| compound | symmetry | system | method | remark | result | observed |
|---|---|---|---|---|---|---|
| AlIn<sub>3</sub>O<sub>6</sub> | R3, rhombohedral | - | PBEsol | - | atomic volume 11.5 Å³ per atom | - |
| A15 Ti<sub>3</sub>Pt | - | - | r2SCAN | - | computed band-gap energy 0.00 eV | band gap = 0 eV (A15, a metal, no gap) |
| CaMgSe<sub>2</sub> | R3m, rhombohedral | - | PET-MAD-S 1.6 (machine-learned potential) | without LO-TO splitting | highest phonon wavenumber at q = 0 (without LO–TO splitting) 313 1/cm | - |
| LaHf<sub>2</sub>Zn<sub>3</sub>In<sub>6</sub> | C2/m, monoclinic | - | r2SCAN | - | atomic volume 21.4 Å³ per atom | - |
| CrFeCoGaC | Pmmm, orthorhombic | - | SevenNet-0 (machine-learned potential) | - | atomic volume 10.9 Å³ per atom | - |
| Pb<sub>6</sub>SnTe<sub>7</sub> | R-3m, rhombohedral | - | LDA | doubtful | hole eff. mass (directional harmonic avg.) 0.094 m_e | - |
| Cd<sub>5</sub>SeTe<sub>4</sub> | R-3m, rhombohedral | - | r2SCAN | - | atomic volume 27.1 Å³ per atom | - |
| Pt<sub>3</sub>Zn | I4/mmm, tetragonal | cell parameters taken from Ir<sub>3</sub>Zn | HSE06 | - | electronic density of states near the Fermi level (within about 0.2 eV) 0.754 states/eV per atom; mean Fermi velocity ⟨v<sub>F</sub>⟩ 3.776 10⁵ m/s | - |
| vacancy-ordered double perovskite Cs<sub>2</sub>GeCl<sub>6</sub> | - | - | HSE06 | - | E<sub>form</sub> -1.50 eV per atom | formation enthalpy = -1451 kJ/mol (single crystal, 298 K) |
| Ti<sub>6</sub>PdPt | Pm-3, cubic | - | optB86b-vdW | - | atomic volume 15.8 Å³ per atom | - |
| Hf<sub>2</sub>TiN<sub>2</sub> | R-3m, rhombohedral | - | r²SCAN+rVV10 | - | E<sub>form</sub> -1.68 eV per atom | - |
| In<sub>3</sub>PAs<sub>2</sub> | Imm2, orthorhombic | - | AFQMC | - | crystal binding energy relative to isolated atoms 3.216 eV per atom | - |
| Si<sub>2</sub>CGe | Fmm2, orthorhombic | - | SevenNet-0 (machine-learned potential) | - | atomic volume 16.6 Å³ per atom | - |
| TiCu | Cmmm | - | PET-OMat-S (machine-learned potential) | - | atomic volume 14.3 Å³ per atom | TiCu (P4/mmm): volume = 14.08 Å³/atom (diffraction) |
| RbKNa<sub>2</sub>SeS | Imm2, orthorhombic | - | r2SCAN | - | average distance from S to its 4 nearest neighbors 2.815 angstrom | - |
| Na<sub>3</sub>ClF<sub>2</sub> | P-3m1, trigonal | - | PBEsol | doubtful | hole eff. mass (directional harmonic avg.) 1.135 m_e | - |
| GeSi3 | Cmcm | -0.75% biaxial strain in the (001) plane | GFN1-xTB (tight binding) | - | total energy per atom referenced to zero strain 1.275 meV/atom; average in-plane stress (tensile positive) -1.214 GPa | - |
| Zr<sub>2</sub>Ge | I4/mcm, tetragonal | - | MACE-MPA-0 (machine-learned potential) | - | K<sub>0</sub> 114 GPa | - |
| Cu<sub>3</sub>ScAl<sub>2</sub>O<sub>6</sub> | C2/m, monoclinic | - | rSCAN | - | computed band-gap energy 2.35 eV | - |
| HfZrCo<sub>2</sub>Zn | Imm2, orthorhombic | uniaxially strained by +0.75% along [010] | r2SCAN | - | electronic density of states near the Fermi level (within about 0.2 eV) 0.846 states/eV per atom; total energy per atom referenced to zero strain 0.578 meV/atom; σ (uniaxial, tension positive) 1.483 GPa | - |
| Hf<sub>4</sub>SiGe<sub>3</sub> | Pm, monoclinic | - | LDA | - | electronic density of states near the Fermi level (within about 0.4 eV) 0.286 states/eV per atom | - |
| Ru<sub>2</sub>Cu<sub>2</sub>Co | Immm, orthorhombic | cell parameters taken from Ru<sub>2</sub>Rh<sub>2</sub>Co | PBEsol | - | electronic density of states near the Fermi level (within about 0.2 eV) 1.227 states/eV per atom; spin polarisation of the electronic states near the Fermi level -12.35 %; highest spin magnetic moment among all atomic sites 1.007 μB | - |
| Hf<sub>3</sub>ZrIn<sub>2</sub> | P-3m1, trigonal | - | PET-OMAD-S (machine-learned potential) | - | atomic volume 21.2 Å³ per atom | - |
| TaNb<sub>3</sub>AsP<sub>3</sub> | Pmm2, orthorhombic | - | r2SCAN | - | E<sub>form</sub> -1.00 eV per atom | - |
| Be<sub>4</sub>CdS<sub>5</sub> | I-4m2, tetragonal | - | PBEsol | - | frequency of the lowest Γ-point optical mode (negative values denote imaginary frequencies) 65.06 1/cm; average electronic part of the relative permittivity 5.671; average lattice thermal conductivity at room temperature 20.16 W/m-K; κ<sub>ph</sub>(300 K) perpendicular to the c axis 26.07 W/m-K; average lattice thermal conductivity of the isotopically pure crystal at room temperature 20.86 W/m-K; mean long-wavelength refractive index 2.381 | - |
| Ca<sub>2</sub>Zn<sub>3</sub>O<sub>5</sub> | R3m, rhombohedral | - | PBEsol | - | E<sub>form</sub> -1.93 eV per atom | - |
| Al<sub>5</sub>PBi<sub>2</sub>Sb<sub>2</sub> | Imm2, orthorhombic | - | r2SCAN | - | atomic volume 28.4 Å³ per atom | - |
| Ca<sub>2</sub>HgZnTe<sub>4</sub> | R3m, rhombohedral | - | HSE06 | - | computed minimum direct band gap 1.301 eV; hole eff. mass (directional harmonic avg.) 0.270 m_e | - |
| Mg3Zn2Se5 | I-4m2 | +1% uniaxial strain along [110] | PBEsol | - | atomic volume 24.6 Å³ per atom | - |
| HfVW | P3m1 | - | r2SCAN | - | electronic density of states near the Fermi level (within about 0.2 eV) 1.043 states/eV per atom; mean Fermi velocity ⟨v<sub>F</sub>⟩ 3.041 10⁵ m/s; ħω_p (directional average) 4.609 eV; basal-plane Drude plasma energy ħω_p 3.948 eV; unscreened plasma frequency along c 5.705 eV; (ρλ)_avg over directions 9.154 10⁻¹⁶ Ω m² | - |
| Ti2NbMo3 | Pm | - | SOGGA | - | computed band-gap energy 0.00 eV | - |
| B2 RuAl | - | -3.6% strain along [001], no Poisson relaxation | TASK | - | computed band-gap energy 0.00 eV | unstrained RuAl (Pm-3m): band gap = 0 eV (metallic, no gap) |